compound	space group	theory	remark	result	experiment
rock-salt AgCl	Fm-3m	optB86b-vdW	-	a-axis lattice constant 5.520 Å	a = 5.556 Å (rock salt)
Rb2AgVS4	Fddd	revTPSS	-	a-axis lattice constant 5.770 Å; b 13.605 Å; unit-cell edge length c 23.596 Å	a = 5.82, b = 13.359, c = 23.184 Å (diffraction, on the paper's own axes)
MgCu2-type Pt₂Nd	-	revPBE+D3	-	a-axis lattice constant 7.684 Å	a = 7.694 Å (C15 Cu2Mg type)
SnGa₄Ba₄Se₁₂	P4̄2₁c	vdW-DF3-opt2	-	a-axis lattice constant 13.690 Å; unit-cell edge length c 6.460 Å	a = 13.607, c = 6.51 Å (tetragonal)
fcc Ir	Fm-3m	LAK	-	a-axis lattice constant 3.875 Å	a = 3.839 Å (fcc, synthetic)
In4Te3	Pnnm	optB86b-vdW	-	a-axis lattice constant 12.862 Å; b 15.652 Å; unit-cell edge length c 4.497 Å	a = 12.756, b = 15.63, c = 4.441 Å (diffraction, on the paper's own axes)
FeSb₂O₄	P4₂/mbc	BLYP	-	a-axis lattice constant 8.917 Å; unit-cell edge length c 6.075 Å	a = 8.59, c = 5.91 Å (schafarzikite, single crystal)
rock-salt MgS	Fm-3m	rev-vdW-DF2	-	a-axis lattice constant 5.208 Å	a = 5.19 Å (NaCl, 298 K)
Ag₅CsTe₃	P4₂/mnm	PBE0	-	a-axis lattice constant 14.874 Å; unit-cell edge length c 4.639 Å	a = 14.672, c = 4.601 Å (diffraction)
gahnite (zinc aluminate)	-	r2SCAN meta-GGA	-	a-axis lattice constant 8.078 Å	a = 8.085 Å (gahnite, spinel, 299 K, X-ray diffraction)
benitoite-type TiBaSi₃O₉	-	HSE06 hybrid DFT	-	a-axis lattice constant 6.651 Å; unit-cell edge length c 9.786 Å	a = 6.61, c = 9.72 Å (benitoite)
orthorhombic silver chromate	-	r²SCAN+rVV10	-	a-axis lattice constant 9.953 Å; b 6.915 Å; unit-cell edge length c 5.442 Å	a = 10.063, b = 7.029, c = 5.54 Å (on the paper's own axes)
Pb₃Sc₅	P6₃/mcm	DFT-LDA	-	a-axis lattice constant 8.353 Å; unit-cell edge length c 6.027 Å	a = 8.467, c = 6.158 Å (diffraction)
Sn₂RbBr₅	I4/mcm	revPBE	-	a-axis lattice constant 8.915 Å; unit-cell edge length c 16.185 Å	a = 8.433, c = 14.735 Å (tetragonal, (NH4)Pb2Br5 type, 295 K, neutron powder diffraction)
HgBaS₂	Pmc2₁	vdW-DF2	-	a-axis lattice constant 4.353 Å; b 14.956 Å; unit-cell edge length c 7.604 Å	a = 4.217, b = 14.409, c = 7.335 Å (296 K, diffraction, on the paper's own axes)
Rh₃Th₇	P6₃mc	GGA-PBE	-	a-axis lattice constant 10.030 Å; unit-cell edge length c 6.298 Å	a = 10.028, c = 6.293 Å (diffraction)
Sn₃Zr₅	P6₃/mcm	r²SCAN0	-	a-axis lattice constant 8.487 Å; unit-cell edge length c 5.768 Å	a = 8.461 Å (Mn5Si3 type)
D024 ZrPd3	P63/mmc	vdW-DF2	-	a-axis lattice constant 5.845 Å; unit-cell edge length c 9.622 Å	a = 5.612, c = 9.235 Å
strontium aluminate	P2₁	r²SCAN+rVV10	-	a-axis lattice constant 5.154 Å; b 8.771 Å; unit-cell edge length c 8.397 Å; angle between the a and c axes 93.52 deg	a = 8.447, b = 8.816, c = 5.163 Å (diffraction, on the paper's own axes)
CdSiP2	I-42d	HSEsol	-	a-axis lattice constant 5.638 Å; unit-cell edge length c 10.447 Å	a = 5.678, c = 10.431 Å (chalcopyrite, 298 K)
BaNaP₃O₉	P2₁2₁2₁	revPBE	-	a-axis lattice constant 6.026 Å; b 11.440 Å; unit-cell edge length c 12.656 Å	a = 5.785, b = 11.055, c = 12.278 Å (diffraction, on the paper's own axes)
hcp chromium monohydride	-	BEEF-vdW	-	a-axis lattice constant 2.676 Å; unit-cell edge length c 4.353 Å	a = 2.719, c = 4.433 Å (powder, 8 K, neutron diffraction)
sphalerite zinc selenide	-	revPBE+D3	-	a-axis lattice constant 5.628 Å	a = 5.67 Å (cubic)
CaMg2Bi2	P-3m1	PBE+D3	-	a-axis lattice constant 4.715 Å; unit-cell edge length c 7.570 Å	a = 4.733, c = 7.678 Å (CaAl2Si2 type, trigonal, 300 K, neutron powder diffraction)
rock-salt calcium sulfide	Fm3̄m	rev-vdW-DF2	-	a-axis lattice constant 5.660 Å	a = 5.69 Å (cubic)
CsCl-type GaRh	-	r²SCAN+rVV10	-	a-axis lattice constant 2.993 Å	a = 3.01 Å (CsCl type)
indium vanadate	Cmcm	rev-vdW-DF2	-	a-axis lattice constant 5.781 Å; b 8.540 Å; unit-cell edge length c 6.665 Å	a = 5.765, b = 8.542, c = 6.592 Å (diffraction, on the paper's own axes)
orthorhombic Zn₂BaAs₂	-	HSE06 hybrid DFT	-	a-axis lattice constant 10.077 Å; b 4.260 Å; unit-cell edge length c 10.905 Å	a = 10.01, b = 4.246, c = 10.91 Å (diffraction, on the paper's own axes)
Zn₂CaP₂	P3̄m1	rVV10	-	a-axis lattice constant 4.055 Å; unit-cell edge length c 6.850 Å	a = 4.038, c = 6.836 Å (CaAl2Si2 type, X-ray diffraction)
β-GeS2	P21/c	GGA-PBE	it relaxed far from the starting structure	a-axis lattice constant 6.883 Å; b 16.605 Å; unit-cell edge length c 13.477 Å; angle between the a and c axes 92.44 deg	a = 6.695, b = 16.037, c = 11.423 Å (monoclinic layered, single crystal, 300 K, single-crystal X-ray diffraction, on the paper's own axes)
half-Heusler BiPdEr	-	HSEsol	-	a-axis lattice constant 6.558 Å	a = 6.595 Å (300 K, powder X-ray diffraction)
Na₂Be₄B₄O₁₁	P1	HSEsol	-	a-axis lattice constant 8.782 Å; b 12.693 Å; unit-cell edge length c 15.142 Å; interaxial angle alpha 89.98 deg; angle between the a and c axes 89.97 deg; lattice angle γ 69.68 deg	-